W$_3$Ti (Cmmm, orthorhombic) by PET-OMat-S (machine-learned potential) => V/N 16.2 Å^3/atom
orthorhombic SiS2 (Ibam), +1.2% uniaxial strain along [100] by PBE+D3(BJ) => V/N 23.7 Å^3/atom; vs experiment: unstrained SiS2 (Ibam): volume 24.65 Å³/atom (diffraction)
ordered AlP$_{0.5}$As$_{0.5}$ (R3m, rhombohedral) by PET-OMAD-S (machine-learned potential) => V/N 21.6 Å^3/atom
MgGeN$_2$ (P3m1, trigonal), under biaxial strain of -0.8% in the (0001) plane by PET-MAD-S 1.6 (machine-learned potential) => V/N 11.8 Å^3/atom